NbWO4 (P-6m2), +1.5% biaxial strain in the (0001) plane, other dimensions held | PBE+D3(BJ) | N(E) within ~0.2 eV of EF 0.426 states/eV per atom | mean biaxial stress (tension positive) 8.790 GPa
YSc5N6 (P-3m1) | MACE-MPA-0 (machine-learned potential) | volume 12.1 Å3/atom
Au3PdSn4 (P-3m1) | MACE-MPA-0 (machine-learned potential) | C44 21.67 GPa
B1 TiC | revPBE | N(E) within ~0.2 eV of EF 0.150 states/eV per atom
TiWCGe (R3m) | DFT-PBE | volume 13.6 Å3/atom
Pb2AsTaO6 (Pmm2), on the lattice of Pb2SbTaO6 | rev-vdW-DF2 | average nearest-neighbor distance 2.003 Å | mean distance d_avg of the 5 nearest atoms from the As site 2.126 Å
Ge3SiO8 (Cmmm), +0.5% biaxial strain in the (001) plane | PBEsol+D3(BJ) | calculated energy gap 2.06 eV
Cd2Hg2S3Se (P3m1) | DFT-PBE | volume 27.5 Å3/atom
colquiriite-type NiCaLiF6 | PBE+U | cell length a 5.142 Å | c 9.810 Å [lab value: a = 5.06, c = 9.745 Å (Guinier-de Wolff X-ray powder diffraction)]
Mg2Pb2S3Se (P3m1) | DFT-PBEsol | volume 28.7 Å3/atom
MoMnN2 (P-6m2), P = 3 GPa | rVV10 | net magnetic moment μ 0.00 μ_B/atom
TiO2 (anatase), P = 8 GPa | GLLB-SC | calculated lowest direct band-gap energy E_dir 4.546 eV [lab value: TiO2 (anatase, I41/amd) at ambient pressure: smallest direct gap 3.5 eV]
NaSbN2 (R-3m) | GW (G0W0@PBE) | calculated lowest direct band-gap energy E_dir 2.908 eV
AlB3N2P2 (R3m), P = 6 GPa | LAK | average electron effective mass 0.43 m₀
CdCuS2 (P3m1) | AM05 | N(E) within ~0.2 eV of EF 0.553 states/eV per atom | average vF 3.545 10⁵ m/s | Voigt–Reuss–Hill shear modulus 14.80 GPa | isotropic Young's modulus in the Voigt–Reuss–Hill (VRH) scheme 41.32 GPa | C11 82.16 GPa | C12 53.56 GPa
ordered Si0.5Ge0.5 (Pm), ε_[001] = -3%, uniaxial | DFT-r2SCAN | calculated lowest direct band-gap energy E_dir 0.435 eV